With OFR2, we obtain for orthorhombic Lu4O4Se3 in Amm2, orthorhombic an E_f of -2.88 eV/atom.
With SevenNet-l3i5 (machine-learned potential), we obtain for cubic IrTa2W in Fm-3m, cubic (remark: without LO-TO splitting) a highest-frequency Γ mode without LO–TO splitting of 103 cm^-1.
Calculations on rhombohedral GaRuSr2 in R3m, rhombohedral (at 4.5 GPa) with rev-vdW-DF2 yield a lowest ω_opt(Γ) (< 0 if imaginary) of 88.27 cm^-1.
With SCAN, we obtain for rhombohedral Al3BSb4 in R3m, rhombohedral (at 0.5 GPa) a calculated bandgap energy of 0.00 eV.
Calculations on orthorhombic Al2As2In3P3 in Imm2, orthorhombic with GFN1-xTB (tight binding) (remark: without LO-TO splitting) yield a highest-frequency Γ mode without LO–TO splitting of 394 cm^-1.
Calculations on rhombohedral gadolinium(III) oxide (Gd2O3) in R-3c, rhombohedral with DFT (PBEsol) yield a total magnetic moment per atom of 2.80 μB/atom.
Calculations on α-V2O5 in Pmmn (-1.5% biaxial strain in the (100) plane) with r2SCAN+D3(BJ) yield a lowest ω_opt(Γ) (< 0 if imaginary) of 59.95 cm^-1, a direction-averaged optical dielectric constant of 5.284 and a long-wavelength index of refraction (isotropic average) of 2.299. When unstrained V2O5 (Pmmn) is measured, the electronic permittivity is 4 and the refractive index is 2.42.
Calculations on tetragonal AgAs3Au4Ba2 in P-4m2, tetragonal with DFT (PBEsol) yield an E_f of -0.53 eV/atom.
Calculations on rhombohedral Al3Bi3Cs2H3K in R3, rhombohedral with DFT (LDA) yield an E_f of -0.37 eV/atom.
Calculations on K4SiGeP4 in I222 (+2% uniaxial strain along [001], other dimensions held) with DFT (r2SCAN) yield a lowest ω_opt(Γ) (< 0 if imaginary) of 77.34 cm^-1, a direction-averaged optical dielectric constant of 5.145 and a long-wavelength index of refraction (isotropic average) of 2.268.
With HSE06+D3(BJ), we obtain for ZrTe2 in R-3m an atomic volume of 28.4 Å³ per atom.
Calculations on MgMoN2 in P63/mmc with DFT (r2SCAN) yield a unit-cell edge length a of 2.911 Å, a length of lattice vector c of 10.52 Å, a ρ_calc of 6.379 g cm⁻³, an average distance from each atom to its closest neighbor of 2.127 Å, a shortest N nearest-neighbour distance of 2.120 Å and a first-shell N bond distance (max.) of 2.148 Å. When it is measured, a = 2.911, c = 10.55 Å (298 K, diffraction).
With r2SCAN+rVV10+SOC, we obtain for tetragonal CaPb4Se5 in I4/m, tetragonal an E_f of -0.91 eV/atom.
With GFN1-xTB (tight binding), we obtain for orthorhombic ordered AlAs0.25P0.75 in Amm2, orthorhombic a Hill shear modulus of 35.75 GPa, a VRH Young's modulus of 91.62 GPa, a Poisson's ratio (Voigt–Reuss–Hill average) of 0.281, an empirically predicted hardness HV of 5.399 GPa, a polycrystalline longitudinal sound velocity of 6.631 km/s and a transverse acoustic velocity vT in polycrystalline form of 3.658 km/s.
Calculations on Si2CN4 in Aea2 with DFT (LDA) yield a calculated bandgap energy of 4.24 eV.
Calculations on monoclinic PtS2Se2Sn in C2/m, monoclinic (+1.6% uniaxial strain along [001], other dimensions held) with r2SCAN+D3(BJ) (remark: without LO-TO splitting) yield a highest-frequency Γ mode without LO–TO splitting of 322 cm^-1.
Calculations on A15 V3Si in Pm-3n (+1.6% uniaxial strain along [111], other dimensions held) with MACE-MPA-0 (machine-learned potential) (remark: without LO-TO splitting) yield a highest-frequency Γ mode without LO–TO splitting of 295 cm^-1.
With PET-MAD-S 1.6 (machine-learned potential), we obtain for LaIrZn in P-6m2 a lowest ω_opt(Γ) (< 0 if imaginary) of 54.88 cm^-1.
With WC, we obtain for trigonal Ge2Pt3SiTi3 in P3m1, trigonal (remark: doubtful: it includes the strain energy of another functional's geometry) an E_f of -0.91 eV/atom.
With hybrid DFT (HSE06), we obtain for tetragonal AlInNi2Pt2Ti2 in P-4m2, tetragonal (+1% uniaxial strain along [001]) a calculated bandgap energy of 0.00 eV.
Calculations on TaVTi4Ga2 in I4/mmm (+1% biaxial strain in the (001) plane) with DFT (r2SCAN) yield an atomic volume of 16.1 Å³ per atom.
Calculations on hcp titanium with hybrid DFT (HSE06) yield an electronic DOS in a window of about ±0.2 eV centered on the Fermi energy of 0.550 states/eV per atom and an average Fermi velocity of 4.306 10⁵ m/s.
Calculations on monoclinic BrF2K in C2/m, monoclinic with HISS yield an atomic volume of 24.1 Å³ per atom.
With DFT (PBEsol), we obtain for tetragonal Bi2InTl in I-42d, tetragonal an electronic DOS in a window of about ±0.2 eV centered on the Fermi energy of 0.168 states/eV per atom.